First-principles data

| Crystal | Space group | Method | Atomic volume [A^3/atom] | measured |
|---|---|---|---|---|
| Pt9ZnAl2 | P4/mmm | DFT (r2SCAN) | 14.7 | - |
| YRu₂SiP | #107 | DFT (r2SCAN) | 16.0 | - |
| K₄ZnSi₂O₇ | #2 | DFT (r2SCAN) | 16.7 | - |
| ErAcPdSe₃ | #11 | r2SCAN+rVV10 | 24.6 | - |
| CaSn₂Se₃ | #71 | r2SCAN+rVV10 | 26.8 | - |
| NaTlZnI₄ | #11 | r2SCAN+rVV10 | 36.8 | - |
| YbRhO₃ | #63 | DFT (r2SCAN) | 10.9 | - |
| A15 Ti₃Sb | - | DFT (r2SCAN) | 17.9 | volume = 17.76 Å³/atom (diffraction) |